cubic K2ReBr6: theory against experiment

### Formation energy
| source | value | notes |
|---|---|---|
| r²SCAN | -1.193 eV/atom | calculated |
| HSE06+D3 | -1.152 eV/atom | calculated |
| r²SCAN+rVV10 | -1.174 eV/atom | calculated |
| measured | -1036 kJ/mol, or -1.193 eV/atom | formation enthalpy, single crystal, 298 K |

### Curie-Weiss temperature
| source | value | notes |
|---|---|---|
| r²SCAN+rVV10 | -125 K | calculated |
| measured | -80 K | - |

### Density
| source | value | notes |
|---|---|---|
| r²SCAN | 4.33 g/cm³ | calculated |
| r²SCAN+rVV10 | 4.51 g/cm³ | calculated |
| HSE06+D3 | 4.63 g/cm³ | calculated |
| measured | 4.4 g/cm³ | J1_1 type, X-ray density |

### Volume
| source | value | notes |
|---|---|---|
| HSE06+D3 | 29.64 Å³/atom | calculated |
| r²SCAN+rVV10 | 30.38 Å³/atom | calculated |
| r²SCAN | 31.68 Å³/atom | calculated |
| measured | 31.65 Å³/atom | diffraction |